| compound | space group | system | measured | theory | result |
|---|---|---|---|---|---|
| RaSc8As4Se6 | P2/m | - | - | DFT (r2SCAN) | net spin moment 0.00 μ_B/atom |
| cubic Cu₂₄Al₇Sb | Pm3̄m | (110) surface | - | DFT (r2SCAN) | surface energy per unit area 1.56 J m⁻² |
| Al2SiS2 | P-3m1 | - | - | r²SCAN+D4 | theoretical density 2.24 g/cc; energy relative to competing phases 37 meV atom⁻¹ |
| trigonal RbClO₄ | P3̄m1 | - | - | hybrid DFT (HSE06) | calculated band gap 7.67 eV |
| tetragonal ThTiSi | I4/mmm | - | - | DFT (r2SCAN) | largest local moment 0.99 μ_B; saturation magnetic polarisation Js 0.00 T; magnitude of the spin polarisation P at the Fermi energy 0.00 %; magnetic energy difference ΔE = E_other − EFM (lowest-energy other order) -5 meV per magnetic atom |
| TaOsIrZn | P42/mmc | interstitial H | - | DFT (r2SCAN) | binding energy (BE) of one additional H atom -0.76 eV; change in cell volume induced by one extra hydrogen atom 3.5 Å3; ΔM_tot of the cell on adding one H atom 0.00 μ_B |
| PbMnO4 | Pbcn | - | - | r²SCAN+U | volume per atom 11.5 Å^3/atom |
| AlIr2O6 | Pbcn | (110) surface | - | DFT (r2SCAN) | surface energy per unit area 1.62 J m⁻² |
| rhombohedral Mg₄Te₃Se | R32 | - | - | r²SCAN+rVV10 | bulk modulus B 32 GPa |
| rhombohedral W₄NiSi₈P₁₆ | R3m | - | - | r²SCAN+rVV10 | heat of formation -0.27 eV atom⁻¹ |
| monoclinic Ti₄N₅ | C2/m | - | - | DFT (r2SCAN) | heat of formation -1.75 eV atom⁻¹ |
| AlTiTaO6 | P42nm | - | - | DFT (r2SCAN) | theoretical density 6.29 g/cc; energy relative to competing phases 25 meV atom⁻¹; crystal binding energy relative to isolated atoms 6.92 eV atom⁻¹ |
| cubic Ba₂Pd₆Si | Fm3̄m | - | - | DFT (r2SCAN) | net spin moment 0.00 μ_B/atom |
| cubic Mg₂Co₁₂Ni₈AlB₆ | F4̄3m | - | - | DFT (r2SCAN) | bulk modulus B 203 GPa |
| orthorhombic HgW₄S₈ | Amm2 | - | - | DFT (r2SCAN) | theoretical density 5.94 g/cc; energy relative to competing phases 27 meV atom⁻¹; crystal binding energy relative to isolated atoms 5.12 eV atom⁻¹ |
| tetragonal Hf₃Pt₂CuIn₂Sb | I4̄m2 | (100) surface | - | DFT (r2SCAN) | electron work function 4.16 eV |
| orthorhombic MoGaAl | Cmcm | (010) surface | - | the study of adsorption in HSE06+D4 (starting from r²SCAN's structures) | HSE06-D4 Ead of H -0.39 eV |
| orthorhombic Co₂WN₃ | Imm2 | - | - | DFT (r2SCAN) | bulk modulus B 152 GPa |
| monoclinic Zn₃BeO₄ | Cm | - | - | hybrid DFT (HSE06) | volume per atom 10.5 Å^3/atom |
| Al2Ge3O9 | P-1 | - | - | hybrid DFT (HSE06) | calculated band gap 4.89 eV |
| cubic MnRh₄Ga₃ | Fd3̄m | - | - | DFT (r2SCAN) | largest local moment 3.93 μ_B; saturation magnetic polarisation Js 0.50 T; magnitude of the spin polarisation P at the Fermi energy 7 %; magnetic energy difference ΔE = E_other − EFM (lowest-energy other order) 38 meV per magnetic atom |
| hexagonal Sc₃TiAs₄ | P6₃/mmc | - | - | DFT (r2SCAN) | heat of formation -1.44 eV atom⁻¹ |
| monoclinic NaBiS₂ | C2/c | - | NaBiS2 (alloy, Fm-3m): band gap 1.4 eV (nanostructure, optical absorption) | HSE06 with spin-orbit coupling | calculated band gap 0.99 eV |
| cubic Zr₄Sb₃ | I4̄3d | - | - | r²SCAN+rVV10 | net spin moment 0.00 μ_B/atom |